Calculated properties

We ran r²SCAN+D3(BJ) on trigonal Ag3Ga3S3Te2Se in P31m (at the lattice parameters of In3Ga3S3Te2Se) and found that its lowest optical phonon at the zone centre (negative if imaginary) is -62.22 cm⁻¹. We ran PBEsol+DMFT on monoclinic MnWPt10 in C2/m (remark: not the ground state) and found that its largest lasting moment of a d shell in the paramagnet is 3.928 μB and its largest instantaneous moment of a d shell is 4.022 μB. When In2AlGaSe4 in P1 (+1.6% biaxial strain in the (001) plane, other dimensions held) is calculated with r²SCAN (remark: doubtful: the cell's symmetry or starting geometry may have kept it from a lower structure), the calculated band gap is 1.04 eV. When trigonal ScIn2N3 in P3m1 (-2% isotropic strain within the (0001) plane) is calculated with r²SCAN, the lattice constant a is 3.447 Å, the lattice constant c is 8.668 Å, the density is 5.894 g/cm³, the mean distance to the nearest neighbour is 2.118 Å, the shortest distance from In to its first shell of neighbours is 2.141 Å and the longest distance from In to its first shell of neighbours is 2.171 Å. We ran GW (G0W0@PBE) on GeSi9 in Imm2 (on the lattice of SnSi9) and found that its calculated band gap is 1.02 eV. We ran r²SCAN on Ag2In2Se3Te in C2 and found that its volume is 29.5 Å³ per atom. We ran r²SCAN on Ag2HgGeS2TeSe in P1 (on the lattice of Ag2HgSnS2TeSe) and found that its mean distance to the nearest neighbour is 2.461 Å and its mean distance from the Ge site to its 4 nearest neighbours is 2.398 Å. We ran GGA-PBEsol on monoclinic MgBePN3 in Cm and found that its longitudinal speed of sound in a polycrystal is 9.831 km/s, its transverse speed of sound in a polycrystal is 5.490 km/s and its elastic Debye temperature is 860.5 K. We ran PET-OMat-S (machine-learned potential) on rhombohedral CsRbHCl in R3m and found that its shear modulus (Hill average) is 6.15 GPa, its Young's modulus (Hill average) is 15.49 GPa, its elastic constant C11 is 17.15 GPa, its elastic constant C12 is 6.25 GPa, its elastic constant C13 is 7.96 GPa and its elastic constant C33 is 18.54 GPa. When trigonal HfPtS3Te in P3m1 is calculated with optB88-vdW (remark: doubtful: the gap is so narrow that the bands may be inverted), the hole mass (harmonic mean over directions) is 1.647 m_e. When Al2Ga2PAsSb2 in Amm2 is calculated with DFT-LDA, the longitudinal speed of sound in a polycrystal is 5.074 km/s, the transverse speed of sound in a polycrystal is 2.912 km/s and the elastic Debye temperature is 332.0 K. We ran r²SCAN on rhombohedral PbSnSSe in R3m (uniaxially strained by +0.8% along [1-100]) and found that its lowest optical phonon at the zone centre (negative if imaginary) is 16.54 cm⁻¹. We ran WC on Sn3Pb3Si2 in P3m1 (-0.5% biaxial strain in the (0001) plane) and found that its density of states within about 0.2 eV of the Fermi level is 0.239 states/eV per atom. We ran GGA-PBEsol on cubic Mo6PtCu in Pm-3 and found that its Poisson's ratio (Hill average) is 0.323, its longitudinal speed of sound in a polycrystal is 6.006 km/s, its transverse speed of sound in a polycrystal is 3.070 km/s and its elastic Debye temperature is 416.9 K. We ran SOGGA on Ca2PdAu in Fm-3m (+1% biaxial strain in the (110) plane) (remark: without LO-TO splitting) and found that its top optical phonon is 219 cm⁻¹. When rhombohedral tungsten(IV) sulfide (uniaxially strained by -1.6% along [1-100]) is calculated with GFN1-xTB (tight binding) (remark: doubtful: it relaxed to a cell whose proportions differ from the given one's by over 8%), the lowest optical phonon at the zone centre (negative if imaginary) is 309.6 cm⁻¹. We ran AK13 on In4PAs3 in I-42m and found that its hole mass (harmonic mean over directions) is 0.152 m_e. We ran r²SCAN on cubic LiYPdSi in F-43m and found that its lattice constant a is 6.435 Å, its density is 5.741 g/cm³ and its mean distance to the nearest neighbour is 2.787 Å. When triclinic InPOS3 in P1 is calculated with r²SCAN, the mean electron mass is 0.50 electron masses. We ran HSE on wolframite-type nickel(II) molybdate in P2/c (+1% isotropic strain within the (010) plane) (remark: not the ground state) and found that its largest spin moment on one atom is 1.751 μB, its energy relative to the unstrained cell is 1.886 meV/atom and its mean in-plane stress, positive in tension is 2.800 GPa. In experiments on unstrained NiMoO4 (C2/m), the ordered moment is 1.45 μB (for Ni, 1.5 K, neutron powder diffraction). When La2Rh4NiPdB2 in I4/mmm (+1.5% uniaxial strain along [001]) is calculated with r²SCAN, the mean transverse strain is -0.384 %. When tetragonal Rb3TlCl4 in I4/mmm is calculated with r²SCAN, the lattice constant a is 6.562 Å, the lattice constant c is 13.12 Å, the density is 3.541 g/cm³, the mean distance to the nearest neighbour is 3.264 Å and the mean distance from Rb to its 6 nearest neighbours is 3.286 Å. When Hf2GaBi3 in P-4m2 (-3% biaxial strain in the (001) plane) is calculated with r²SCAN, the strain normal to the (001) plane is 1.885 %. When tetragonal SrPtSn2Si in I4mm is calculated with MS1, the volume is 23.3 Å³ per atom.